Simulation summary

| Compound | Symmetry | System | experimental value | Method | Remark | Result |
|---|---|---|---|---|---|---|
| SrAgPdGe$_{2}$ | #119 | - | - | WC | - | cell volume per atom 20.5 Å^3/atom |
| Y2VAsO8 | I-4m2 | - | - | PBEsol | - | cell volume per atom 13.2 Å^3/atom |
| WAl2 | Cmcm | - | - | HSEsol | - | calculated energy band gap 0.00 eV |
| MgZnS2 | Pmc21 | - | - | HSE06 | - | calculated E$_{g}$ (direct) 3.861 eV |
| Au$_{3}$Zn | #65 | - | - | PBEsol | - | ΔE$_{f}$ -0.11 eV per atom |
| Hg2Cd2S3Te | R3m | - | - | PET-OMat-S (machine-learned potential) | - | cell volume per atom 28.8 Å^3/atom |
| CaVO$_{2}$ | #166 | - | - | MS-B86bl | not the ground state; doubtful: it includes the strain energy of another functional's geometry | ΔE$_{f}$ -2.29 eV per atom |
| Nb$_{3}$Pd | #223 | - | - | PBEsol | without LO-TO splitting | maximum zone-center phonon frequency (no LO-TO splitting) 243 1/cm |
| Zr$_{2}$WTa$_{3}$ | #166 | - | - | EAM (force field) | doubtful: it relaxed to a cell whose proportions differ from the given one's by over 8% | Voigt–Reuss–Hill shear modulus 58.00 GPa; Young's modulus (Voigt–Reuss–Hill average) 154.9 GPa; elastic stiffness c11 265.5 GPa; elastic stiffness c12 134.1 GPa; elastic stiffness c13 106.2 GPa; elastic stiffness c33 207.9 GPa |
| MoZnAl$_{2}$ | #119 | - | - | SevenNet-0 (machine-learned potential) | - | ΔE$_{f}$ -0.27 eV per atom |
| ScO2 | P-1 | - | - | optB88-vdW | - | cell volume per atom 11.1 Å^3/atom |
| HfZrS2Te2 | P3m1 | - | - | HSE06 | doubtful: it includes the strain energy of another functional's geometry | ΔE$_{f}$ -1.38 eV per atom |
| HfSeH$_{2}$ | #160 | -0.75% biaxial strain in the (0001) plane | - | QSGW | - | calculated energy band gap 1.45 eV |
| Sc2AgZn | P4/mmm | - | - | PET-MAD-S 1.6 (machine-learned potential) | - | elastic stiffness c44 51.52 GPa; ν$_{VRH}$ 0.286; polycrystalline longitudinal sound velocity 4.759 km/s; speed of sound (shear waves, polycrystal) 2.607 km/s; Debye temperature Θ$_{D}$ from the average sound velocity 322.2 K |
| TiAuZnGa | #47 | - | - | HSE06 | - | cell volume per atom 15.8 Å^3/atom |
| In2Al2As3Sb | R3m | - | - | GFN1-xTB (tight binding) | without LO-TO splitting | maximum zone-center phonon frequency (no LO-TO splitting) 323 1/cm |
| CuSe (copper(II) selenide) | #12 | - | - | rVV10 | - | N(E) within ~0.4 eV of E$_{F}$ 0.384 states/eV per atom; frequency of the highest optical mode at Γ in the computed cell 246.7 1/cm |
| Sb$_{3}$GaP$_{4}$ | #156 | on the lattice of In3GaP4 | - | MACE-MPA-0 (machine-learned potential) | - | lowest zone-centre optic mode frequency (negative when imaginary) -46.35 1/cm |
| BiInSe$_{3}$ | #160 | at 3 GPa | - | HSE06+D3(BJ) | - | cell volume per atom 24.2 Å^3/atom |
| L10 NiFe | - | -1.5% uniaxial strain along [100] | unstrained NiFe (P4/mmm): volume 11.49 Å³/atom (diffraction) | HSE06 | - | cell volume per atom 11.8 Å^3/atom |
| YSc$_{2}$Ni$_{3}$ | #123 | on the lattice of YSc2Pd3 | - | PBEsol | - | ab-plane electron-phonon resistivity at 300 K 19.53 μΩ·cm; c-axis resistivity due to electron-phonon scattering at 300 K 25.10 μΩ·cm; electron-phonon coupling strength λ 0.456; electron mean free path λ (300 K) 4.526 nm |
| NaAlSnO4 | I-4, #82 | - | - | r2SCAN+rVV10 | - | calculated E$_{g}$ (direct) 3.772 eV |
| ordered Rb$_{2}$Se$_{0.5}$Te$_{0.5}$ | #123 | - | - | mTASK | doubtful | orientationally averaged effective hole mass (harmonic average) 3.937 m0 |
| LaLu$_{3}$O$_{6}$ | #31 | +2% biaxial strain in the (100) plane, other dimensions held | - | PBEsol | without LO-TO splitting | maximum zone-center phonon frequency (no LO-TO splitting) 566 1/cm |
| SrRh$_{2}$As$_{2}$ | #154 | on the lattice of SrRh2P2 | - | HSE12s | - | calculated E$_{g}$ (direct) 0.636 eV |
| Ag$_{2}$GeSSe$_{2}$ | #44 | - | - | PET-MAD-S 1.6 (machine-learned potential) | without LO-TO splitting | maximum zone-center phonon frequency (no LO-TO splitting) 305 1/cm |
| Pb$_{2}$ZnO$_{2}$Cl$_{2}$ | #12 | - | - | BEEF-vdW | - | lowest zone-centre optic mode frequency (negative when imaginary) 36.87 1/cm |
| AuB | #164 | - | - | TM | - | cell volume per atom 12.5 Å^3/atom |
| MoCoRh$_{5}$Pb | #47 | - | - | LDA | - | cell volume per atom 14.0 Å^3/atom |
| ScZrIr$_{2}$ | #123 | - | - | HSE06 | - | elastic stiffness c13 139.3 GPa; elastic stiffness c33 295.3 GPa; elastic stiffness c44 79.72 GPa; ν$_{VRH}$ 0.306; polycrystalline longitudinal sound velocity 4.789 km/s; speed of sound (shear waves, polycrystal) 2.530 km/s |
| TiO2 | Pna21 | -2% uniaxial strain along [010] | unstrained TiO2 (P42/mnm): volume 10.41 Å³/atom (diffraction) | Buckingham (force field) | - | cell volume per atom 25.5 Å^3/atom |
| VFeF$_{6}$ | #148 | +2% biaxial strain in the (0001) plane | - | MACE-MPA-0 (machine-learned potential) | - | cell volume per atom 15.5 Å^3/atom |